DFT (r2SCAN) run on perovskite potassium tantalate, +2% (001) biaxial strain, out-of-plane dimension fixed finished: mean nearest-neighbor separation = 2.185 Å, min. O–1NN distance = 1.998 Å, maximum first-shell O–neighbour separation r_max = 2.038 Å
GW (G₀W₀@PBE) run on zinc-blende boron phosphide (#216), ε_biax = +1.5% in the (110) plane finished: calculated minimum direct band gap = 4.009 eV; vs lab value: BP (F-43m): smallest direct gap 4.25 eV (film, photo- and electroreflectance)